compound; space group; theory; calculated bandgap energy [eV]; observed
diopside (CaMgSi2O6); C2/c; hybrid DFT (HSE06); 6.97; -
copper diphosphide; P2_1/c; hybrid DFT (HSE06); 1.53; band gap = 1.55 eV (optical absorption edge at room temperature)
cubic double perovskite barium yttrium tantalate; -; r2SCAN, corrected for spin-orbit coupling; 3.93; band gap = 4.6 eV (powder, diffuse reflectance)
Rb2CuVS4; Fddd; MS2; 1.57; -